HSEsol run on KAg3Te2 (P-3m1, No. 164) finished: volume = 33.9 Å³/atom; vs lab value: KAg3Te2 (C2/m): volume 27.66 Å³/atom (diffraction)
DFT-r2SCAN run on TiP2Se3S3 (P-1, No. 2) finished: density = 3.23 g/cm³, energy above competing phases = 10 meV/atom, cohesive energy = 3.70 eV/atom
DFT-PBE run on Cs4RbCl5 (I4/m, No. 87) finished: net moment = 0.00 μB/atom
HSE06+D3 run on C7H12N2Cl2 (Cmcm, No. 63) finished: energy of formation = -0.19 eV/atom
DFT-HSE06 run on LaZrSbO6 (P312) finished: calculated least direct gap = 5.08 eV
DFT-r2SCAN run on Sr2HfReO6 (I4/m, No. 87) finished: largest atomic moment = 1.36 μB, magnetisation = 0.00 T, lead of parallel spins over the best other order = -90.3 meV per magnetic atom
DFT-r2SCAN run on La2CuGaO6 (I4/m, No. 87) finished: largest atomic moment = 0.99 μB, magnetisation = 0.00 T, lead of parallel spins over the best other order = -64.9 meV per magnetic atom
DFT-PBE run on RbGd2F7 (C2/c) finished: net moment = 0.00 μB/atom
DFT-r2SCAN run on Li7Np2N6 (Cmmm, No. 65) finished: net moment = 0.00 μB/atom
DFT-PBE run on Rb2LuBr4Cl (P4/mmm, No. 123) finished: volume = 40.6 Å³/atom
DFT-r2SCAN run on LiNdCd2 (Fm-3m, No. 225) finished: shear modulus = 12.1 GPa, Young's modulus = 33.3 GPa
DFT-r2SCAN run on Co5(PO4)3 (P1, No. 1) finished: calculated least direct gap = 0.51 eV
DFT-r2SCAN run on Ca3Pt4Al4 (I-43m, No. 217) finished: net moment = 0.00 μB/atom
r2SCAN+rVV10 run on ZnMnSe2 (Pmc21, No. 26) finished: largest atomic moment = 4.22 μB, magnetisation = 0.00 T, lead of parallel spins over the best other order = -88 meV per magnetic atom
r2SCAN+rVV10 run on 2H-barium nickel trioxide finished: density = 6.24 g/cm³, energy above competing phases = -112 meV/atom, cohesive energy = 5.16 eV/atom
DFT-HSE06 run on K2Cu2Te5 (Cmcm) finished: calculated least direct gap = 0.44 eV
DFT-r2SCAN run on HfFe6P4 (P-6m2, No. 187) finished: net moment = 0.00 μB/atom
r2SCAN+U+rVV10 run on BaVCl3 (P21/m) finished: net moment = 0.00 μB/atom
DFT-PBE run on schiavinatoite (NbBO4) finished: density = 5.12 g/cm³, energy above competing phases = -4 meV/atom, cohesive energy = 6.84 eV/atom; vs lab value: density 5.27 g/cm³ (zircon type, X-ray density)
HSE06+D3 run on MnSbO4 (I41/a, No. 88) finished: net moment = 0.67 μB/atom
a learned potential, on a structure that the potential relaxed and DFT didn't run on LiCoGa2 (Fm-3m) finished: volume by a learned potential, on a structure that it relaxed and DFT didn't = 12.49 Å³ per atom, formation energy by a learned potential, on a structure that it relaxed and DFT didn't = -0.311 eV per atom, energy above rivals by a learned potential, on a structure that it relaxed and DFT didn't = 26 meV per atom
DFT-r2SCAN run on YCo3Si (P4mm, No. 99) finished: energy of formation = -0.32 eV/atom
DFT-r2SCAN run on Li2CdTi3O8 (R-3m, No. 166) finished: net moment = 0.00 μB/atom
PBE linear response run on LaMn7O12 (Im-3), transition: Curie finished: Curie-Weiss temperature by linear response = -143 K
DFT-PBE run on RbLiTe (P63/mmc, No. 194) finished: density = 3.49 g/cm³, energy above competing phases = 38 meV/atom, cohesive energy = 2.63 eV/atom
DFT-r2SCAN run on Li2Pd2PtO7 (C2/m, No. 12) finished: calculated least direct gap = 1.42 eV
DFT-r2SCAN run on K3Ir2O7 (I4/mmm, No. 139) finished: shear modulus = 50 GPa, Young's modulus = 129 GPa
r2SCAN+U run on Eu2CoSi2O7 (P-421m, No. 113) finished: density = 5.34 g/cm³, energy above competing phases = 59 meV/atom
DFT-r2SCAN run on LiCoAs (P-62m, No. 189) finished: net moment = 0.00 μB/atom
DFT-r2SCAN run on Cs4IrO4 (C2/m, No. 12) finished: density = 5.86 g/cm³, energy above competing phases = -72 meV/atom, cohesive energy = 3.70 eV/atom
r2SCAN+U+rVV10 run on FeCl2 (iron dichloride) (Pnnm, No. 58) finished: energy of formation = -1.21 eV/atom; vs lab value: FeCl2 (lawrencite, R-3m): formation enthalpy -341.7 kJ/mol (298.15 K)
DFT-r2SCAN run on ScZrGe2 (Pmc21, No. 26) finished: energy of formation = -0.87 eV/atom